First-principles data

monoclinic Cl₆CoK₂Na (C2/m) by r²SCAN+rVV10 => net magnetization 0.00 Bohr magnetons per atom
cubic ordered Sr₀.₅Ca₀.₅O₃ (Pm3̄) by PBE => largest local moment 0.22 μB, saturation magnetic polarisation Js 0.23 T, magnitude of the spin polarization at the Fermi level 100 %, ferromagnetic stabilization energy relative to the lowest competing magnetic order 11 meV per magnetic atom
spinel cobalt orthotitanate (Fd3̄m) by HSE06 => largest local moment 2.63 μB, saturation magnetic polarisation Js 0.94 T, ferromagnetic stabilization energy relative to the lowest competing magnetic order 6 meV per magnetic atom; vs observed: Co2TiO4 (alloy, Fd-3m): ordered moment = 2.11 μB (for Co, 1.6 K, neutron powder diffraction)
rhombohedral CaEu₃MgTe₅ (R3m) by r²SCAN (remark: the magnetic order is undecided) => net magnetization 2.10 Bohr magnetons per atom
Mn2As2O7 (C2/m) by r²SCAN+U+rVV10 => net magnetization 0.00 Bohr magnetons per atom
hexagonal LaSn₂ (P6/mmm) by PBE => E_form -0.52 eV per atom
monoclinic Mn₄NaO₅ (Cm) by r²SCAN+U => largest local moment 4.18 μB, saturation magnetic polarisation Js 0.00 T, ferromagnetic stabilization energy relative to the lowest competing magnetic order -24.9 meV per magnetic atom
triclinic (C₄H₄N₂)(C₂Br₄) (P1̄) by r²SCAN+rVV10 => E_form 0.15 eV per atom
Ce3PuO8 (Cmmm) by r²SCAN => net magnetization 0.33 Bohr magnetons per atom
rhombohedral AsSr₂ (R3̄m) by r²SCAN => density 3.07 g/cm3, crystal binding energy relative to isolated atoms 3.20 eV per atom, D(EF) 0.501 per eV per atom
CaMnGe (P4/nmm) by r²SCAN => largest local moment 3.91 μB, saturation magnetic polarisation Js 0.00 T; vs observed: ordered moment = 3.34 μB (powder, for Mn, neutron diffraction)
orthorhombic BeH₃K (P2₁2₁2₁) by r²SCAN+rVV10 => E_form -0.32 eV per atom
rhombohedral BaO₆Sr₂W (R3) by r²SCAN => G 39.3 GPa, Young's modulus 105 GPa
Co8O(PO4)4Cl3 (P1) by r²SCAN+U => atomic volume 12.7 Å3/atom
tetragonal CuLi₃O₃ (P4₂/mnm) by r²SCANh => E_form -1.61 eV per atom
trigonal Ba₈Co₆Nb₂O₂₃ (P3̄m1) by r²SCAN+U => density 6.32 g/cm3, energy relative to competing phases 11 meV atom⁻¹
monoclinic sodium orthoantimonate (P2/c) by PBE => net magnetization 0.00 Bohr magnetons per atom
rhombohedral NbO₆Ra₂Sc (R3̄m) by r²SCAN => net magnetization 0.00 Bohr magnetons per atom
cubic perovskite strontium chromite by PBEsol => net magnetization 0.00 Bohr magnetons per atom
triclinic Cr₃O₆Ti (P1) by r²SCAN+U => E_form -2.55 eV per atom
rhombohedral AgDyS₂ (R3̄m) by vdW-DF3-opt2 => density 6.65 g/cm3, energy relative to competing phases 55 meV atom⁻¹
CsAg3O4 (P4/mmm), no spin by r²SCAN => bulk modulus B0 40 GPa
double perovskite CoO₆Sr₂U by r²SCAN+U => maximum altermagnetic splitting ΔE_max 0.10 eV, average AM spin splitting 0.020 eV, energy gain of the most stable altermagnetic configuration over the lowest non-altermagnetic one 0.0 meV per magnetic atom
Heusler Ag₂LiSn by PBE => atomic volume 18.7 Å3/atom; vs observed: volume = 17.90 Å³/atom (293 K, diffraction)
monoclinic LuO₃Y (Cm) by HSE06 => calculated minimum direct band gap 5.75 eV
orthorhombic tantalum oxynitride (Pmn2₁) by r²SCAN => density 9.88 g/cm3, energy relative to competing phases 127 meV atom⁻¹
orthorhombic MgMnS₂ (Pnnm) by r²SCAN+rVV10 => net magnetization 0.00 Bohr magnetons per atom
monoclinic Br₂HfSe (C2/m) by rev-vdW-DF2 => E_form -1.36 eV per atom
rutile platinum(IV) oxide (P4₂/mnm) by HSE06+D3 => calculated minimum direct band gap 0.74 eV, density 11.95 g/cm3, energy relative to competing phases 16 meV atom⁻¹; vs observed: PtO2 (P-3m1): density = 10.2 g/cm³
tetragonal Fe₂PbSe₄ (I422) by r²SCAN+rVV10 => calculated E_gap 0.94 eV
orthorhombic Li₃S₄Ta (Pmn2₁) by HSE06 => calculated E_gap 2.41 eV
cubic platinum diarsenide (Pa3̄), no spin by PBE => calculated E_gap 0.06 eV; vs observed: PtAs2 (Pa-3): band gap = 0.8 eV (thermal gap)